PBE+D4 gives Ga₄AlP₂As₃ in R3m (-0.75% biaxial strain parallel to (0001)) a calculated band gap Eg of 0.91 eV.
HSE06@PBE predicts that Sn₃N₄ (tin(IV) nitride) in P31c has a calculated band gap Eg of 1.44 eV. Experiment gives Sn3N4 (γ, spinel, Fd-3m) a band gap of 1.6 eV (direct, approximate).
HSE06@PBE predicts that Sr2ZrSnO6 in P4/m (+0.5% biaxial strain in the (110) plane) has a calculated band gap Eg of 5.11 eV.
HSE06@PBE predicts that PbSi5C6 in P31m has a calculated band gap Eg of 2.97 eV.
PBEsol predicts that Ag₂Cu₂Al in R3m (+0.8% biaxial strain parallel to (0001)) has a calculated band gap Eg of 0.00 eV.
PBEsol gives cubic cadmium hafnate a calculated band gap Eg of 0.00 eV.
PBE gives H₄CuO₂Cl₂ in C2/m (remark: not the ground state) a calculated band gap Eg of 1.30 eV.
SCAN gives γ-MoNi₃ a calculated band gap Eg of 0.00 eV.
PBE0@PBE gives ZrSn3S8 in C2/m (+1% uniaxial strain along [010], other dimensions held) (remark: doubtful: the k-points may have missed a band edge, or a crossing of bands) a calculated band gap Eg of 1.57 eV.
HSE06@PBE predicts that Li₂TaNbO₆ in R3 (+2% biaxial strain parallel to (0001)) has a calculated band gap Eg of 5.39 eV.
HSE06 predicts that Hg₂Cd₂S₃Se in P3m1 has a calculated band gap Eg of 0.64 eV.
PBE predicts that Mg₇Ti in Fm3̄m has a calculated band gap Eg of 0.00 eV.
PBE gives rorisite (CaFCl) in P4/nmm (keeping the SrFCl lattice) a calculated band gap Eg of 5.18 eV.
PBE gives LiCo₂O₄ in Imma a calculated band gap Eg of 0.00 eV.
HSE06@PBE predicts that NaInS₂ in R3̄m (keeping the NaBiS₂ lattice) has a calculated band gap Eg of 2.29 eV. Experiment gives unstrained NaInS2 (R-3m) a band gap of 2.3 eV.
HSE06@PBE predicts that ZnSnO₂ in P4mm (at a pressure of 4 GPa) has a calculated band gap Eg of 1.36 eV.
r2SCAN gives gamma-Ca2SiO4 in Pnma (-4.5% biaxial strain in the (001) plane, other dimensions held) a calculated band gap Eg of 5.09 eV.
mBJ gives Ba₃HfSn₂O₉ in P4/mmm (-3% (001) biaxial strain, out-of-plane dimension fixed) a calculated band gap Eg of 3.76 eV.
LDA gives Hf₅Zr₂N₇ in C2/m (at a pressure of 6 GPa) a calculated band gap Eg of 0.00 eV.
WC predicts that BiOF (bismuth oxide fluoride) in R3̄m (-3.6% (0001) biaxial strain, out-of-plane dimension fixed) has a calculated band gap Eg of 2.69 eV. Experiment gives BiOF (P4/nmm) an optical gap of 3.67 eV (from a Tauc plot for an indirect gap, at an unstated temperature, by diffuse reflectance, on a powder).
GW (G0W0@PBEsol) gives Sn₂SSe in Pmc2₁ a calculated band gap Eg of 0.98 eV.
r2SCAN+D3(BJ)-ATM gives Ca₃Ag₃PAs₂ in P6̄ (-2.4% biaxial strain parallel to (0001)) a calculated band gap Eg of 0.00 eV.
HSE06 predicts that rutile TiO2 in P42/mnm has a calculated band gap Eg of 3.25 eV. As measured, TiO2 (P42/mnm) has a band gap of 3.03 eV (rutile, bulk).
HSE06@PBE predicts that CaSrO₄ in C2/m has a calculated band gap Eg of 5.22 eV.